Simulation summary

Sc2MgGeO6 (R3), neutral magnesium antisite on the scandium site (Mg_Sc) (site 1 of 2), 40-atom cell | HSE06 | calculated widest gap near the Fermi level 5.726 eV | calculated gap between filled and empty levels 0.155 eV | net spin moment of the cell 1 μB | largest spin moment on one atom 0.181 μB
MoTaSe4, antimony incorporated on the selenium sublattice (Sb_Se) (next to 3 Ta) in a sheet, 1 in 24 | HSE06 | calculated widest gap near the Fermi level 0.907 eV | calculated gap between filled and empty levels 0.000 eV
Ge3Si13 (Pmm2) | optB88-vdW | calculated widest gap near the Fermi level 0.541 eV | calculated gap between filled and empty levels 0.541 eV
Zn3Cd3S4Te2 (P3m1) | r²SCAN+rVV10 | calculated widest gap near the Fermi level 0.861 eV | calculated gap between filled and empty levels 0.861 eV
tetragonal tungstia (P4/ncc) | M08-HX | calculated widest gap near the Fermi level 5.224 eV | calculated gap between filled and empty levels 5.224 eV; vs measured: WO3 (P21/c): band gap = 2.8 eV (n-type)
AlGa2PAs2 (C2) | rSCAN | calculated widest gap near the Fermi level 1.696 eV | calculated gap between filled and empty levels 1.696 eV
delafossite copper(I) gallium oxide, rhodium incorporated on the copper sublattice (Rh_Cu), 14.3% Rh | ωB97X (remark: doubtful) | calculated widest gap near the Fermi level 5.941 eV; vs measured: undoped CuGaO2 (R-3m): band gap = 2.55 eV (powder, optical absorption)
ordered Ga0.875Al0.125As (Cm), neutral arsenic antisite on the gallium site (As_Ga) (site 3 of 7), 48-atom cell | HSE06 | calculated widest gap near the Fermi level 0.417 eV | calculated gap between filled and empty levels 0.417 eV | net spin moment of the cell 0.000 μB | largest spin moment on one atom 0.000 μB
GaInSc2N4 (Pmmm) | HSE06 | calculated widest gap near the Fermi level 1.419 eV | calculated gap between filled and empty levels 1.419 eV
β-YPS (C2/m), zinc incorporated on the silicon sublattice (Zn_Si), 1 in 6 | DD-PBE0 | calculated widest gap near the Fermi level 3.563 eV | calculated gap between filled and empty levels 3.319 eV | net spin moment of the cell 2 μB | largest spin moment on one atom 0.839 μB
Rb2CdCl2Br2 (I4/mmm), neutral Rb vacancy, 35-atom cell | HSE06 | calculated widest gap near the Fermi level 3.895 eV | net spin moment of the cell 1 μB | largest spin moment on one atom 0.277 μB
Mg2SiTe4 (I-42m) | r²SCAN+D3(BJ)-ATM | calculated widest gap near the Fermi level 1.865 eV | calculated gap between filled and empty levels 1.865 eV